DFT results

At the DD-RSH-CAM level, NaAgCdGeSe4 in No. 82 (-0.5% strain applied along the [100] axis) shows a calculated E_g^dir of 2.343 eV. According to LDA, ordered Zr0.75Ti0.25S2 in No. 166 has a calculated E_g^dir of 0.354 eV. Experimentally, Li2CdGeSe4 (Pna21) has a band gap of 2.5 eV (powder, diffuse reflectance). At the r²SCAN level, Li2CdGeSe4 in I-42m shows a calculated E_g^dir of 1.595 eV. At the GW (G0W0 from r2SCAN) level, Cs3KLi4O4 in P1 shows a calculated E_g^dir of 3.093 eV. According to HSE06, Sr3Ti2SnO9 in No. 164 (uniaxial strain ∥ [11-20]: -3.6%, transverse dimensions constant) has a calculated E_g^dir of 4.400 eV. Measurements on Mg0.5Zn0.5O (alloy, P63mc) find a band gap of 4.5 eV (film). At the PBEsol+D3(BJ) level, ordered Mg0.5Zn0.5O in No. 115 (-1% strain applied along the [001] axis) shows a calculated E_g^dir of 1.913 eV. As measured, unstrained LiTaO3 (R3c) has a smallest direct gap of 4.9 eV (298 K). At the SCAN0 level, ferroelectric lithium metatantalate in No. 161 (-0.8% isotropic strain within the (10-10) plane) shows a calculated E_g^dir of 6.457 eV. At the PBEsol level, ZnSn2O5 in No. 63 shows a calculated E_g^dir of 1.165 eV.